{"compound": "YGa₂", "space_group": "No. 191", "measured": "volume = 21.10 Å³/atom (diffraction)", "method": "DFT-LDA", "cell volume per atom [Å³/atom]": 20}
{"compound": "PbSnS₂", "space_group": "No. 166", "method": "DFT-LDA", "cell volume per atom [Å³/atom]": 24}
{"compound": "Cs₂AgSbCl₆ double perovskite", "system": "P = 2 GPa", "measured": "Cs2AgSbCl6 (Fm-3m) at ambient pressure: volume = 30.32 Å³/atom (213 K, diffraction)", "method": "DFT (PBEsol)", "cell volume per atom [Å³/atom]": 28}
{"compound": "NbPd2", "space_group": "Immm", "method": "PET-OMAD-S (machine-learned potential)", "cell volume per atom [Å³/atom]": 15}
{"compound": "CaF2", "space_group": "Fm-3m", "measured": "volume = 13.50 Å³/atom (100 K, diffraction)", "method": "DFT-LDA", "cell volume per atom [Å³/atom]": 13}
{"compound": "MgO", "space_group": "Fm-3m", "measured": "volume = 9.44 Å³/atom (diffraction)", "method": "DFT (PBEsol)", "cell volume per atom [Å³/atom]": 9}
{"compound": "wurtzite AlN", "measured": "volume = 10.43 Å³/atom (diffraction)", "method": "RPBE", "cell volume per atom [Å³/atom]": 11}
{"compound": "ZrMoN", "space_group": "No. 156", "method": "MACE-MPA-0 (machine-learned potential)", "cell volume per atom [Å³/atom]": 14}
{"compound": "TiP", "space_group": "No. 194", "method": "PET-MAD-S 1.6 (machine-learned potential)", "remark": "doubtful: it relaxed to a cell whose proportions differ from the given one's by over 8%", "cell volume per atom [Å³/atom]": 15}
{"compound": "HfZr₂AlN₄", "space_group": "No. 119", "method": "DFT (PBEsol)", "cell volume per atom [Å³/atom]": 11}
{"compound": "chalcopyrite CuInSe₂", "measured": "volume = 24.26 Å³/atom (diffraction)", "method": "PET-OMAD-S (machine-learned potential)", "cell volume per atom [Å³/atom]": 24}
{"compound": "AlB2-type YB₂", "space_group": "No. 191", "system": "P = 12 GPa", "measured": "YB2 (P6/mmm) at ambient pressure: volume = 11.98 Å³/atom (diffraction)", "method": "BLYP", "cell volume per atom [Å³/atom]": 12}